DFT results

GaN:Ca,Si (16.7 and 16.7 cat%, respectively), layered hexagonal structure with the layers fixed flat, no applied stress, one SQS realization with cell contents Ga32Ca8Si8N48
functional: DFT (r2SCAN)
remark: not checked against measurements
unit-cell parameter a: 3.391 angstrom
c: 4.789 angstrom

wurtzite AlN with 16.7% Mg and 16.7% Si on the cation sublattice, (0001)-oriented film at -1% biaxial strain, single Al32Mg8Si8N48 special quasirandom structure
functional: r²SCAN+rVV10
remark: not checked against measurements
unit-cell parameter a: 3.085 angstrom
c: 5.012 angstrom

zinc blende Al0.67Sc0.33N with Mg on 6.25% of the cation sites and compensating vacancies on 2.08% of the N sites, stress-free, one quasi-random Al29Sc16Mg3N47 cell
functional: DFT-PBEsol
remark: not checked against measurements
unit-cell parameter a: 4.565 angstrom

CsCl-type PdLu
functional: RPBE
a-axis lattice constant: 3.484 angstrom
experiment: a = 3.415 Å (diffraction)

wurtzite Zn0.67Mg0.33O with Zr on 4.17% of the cation sites and compensating vacancies on 4.17% of the cation sites, stress-free, one quasi-random Zn28Mg16Zr2O48 cell
functional: hybrid DFT (HSE06)
remark: not checked against measurements
unit-cell parameter a: 3.301 angstrom
c: 5.054 angstrom

layered hexagonal phase of AlN with a boron cation fraction of 8.33%, constrained to stay flat, epitaxially strained to the (0001) plane of the wurtzite phase at +3% biaxial strain, single Al44B4N48 SQS
functional: DFT-PBEsol
remark: not checked against measurements
unit-cell parameter a: 3.162 angstrom
c: 4.374 angstrom

indium-doped Al0.83Sc0.17N, rocksalt phase, doping level 16.7% of cation sites, no applied stress, one SQS realization with cell contents Al32Sc8In8N48
functional: DFT-PBEsol
remark: not checked against measurements
unit-cell parameter a: 4.247 angstrom

rutile TiO2 with 2 Al for Ti and 1 O vacancy in 8 formula units, lowest arrangement found, (110) film clamped to the lattice of IrO2, space group Cm, the ideal rutile cell's axes a ≤ b
functional: DFT (LDA)
remark: not checked against measurements
cell parameter a: 4.415 angstrom
b lattice parameter: 4.415 angstrom
lattice constant c: 3.140 angstrom
volume per formula unit: 30.59 Å3
largest deviation of α, β or γ from 90°: 1.0 deg